{"compound": "rhombohedral ordered InP0.5Sb0.5", "space_group": "R3m", "method": "GGA-PBE", "mean density of states in a window of roughly ±0.4 eV centred on EF [states/eV per atom]": 0.080}
{"compound": "cubic ordered In0.75Ga0.25Sb", "space_group": "P-43m", "method": "GGA-PBEsol", "Γ-point frequency of the computational cell's topmost phonon branch [cm⁻¹]": 195.7, "formation energy referenced to the F-43m phases of InSb and GaSb [meV/atom]": 9.203}
{"compound": "orthorhombic PdS2", "space_group": "Pbca", "system": "atomically thin sheet, 2-layer", "method": "r2SCAN+rVV10", "cleavage energy Ecl [J m⁻²]": 0.45}
{"compound": "rhombohedral ordered PbTe0.5S0.5", "space_group": "R-3m", "system": "(11-20) face, film thickness 8.9 Å", "method": "r²SCAN", "calculated minimum direct band gap [eV]": 1.558}
{"compound": "beta-Si3N4", "space_group": "P63/m", "method": "GGA-PBE", "remark": "doubtful: it includes the strain energy of another functional's geometry", "ΔHf [eV/atom]": -1.00, "measured": "formation enthalpy -828 kJ/mol (powder, 298.15 K, fluorine combustion calorimetry)"}
{"compound": "monoclinic Al6As5GaSb2", "space_group": "Cm", "system": "neutral As_Sb (next to 4 Al), 42-atom cell, μi = μi(pure element)", "method": "GGA-PBEsol", "formation enthalpy [eV]": -0.83}
{"compound": "orthorhombic CoCuV", "space_group": "Imm2", "system": "(010) face, film thickness 14.0 Å", "method": "GGA-PBE", "work function φ [eV]": 4.10}
{"compound": "trigonal ordered Ga3Al6P1.5As6.5Si", "space_group": "P31m", "system": "dopants on nearby sites", "method": "LDA", "remark": "doubtful", "calculated largest gap near EF [eV]": 0.310}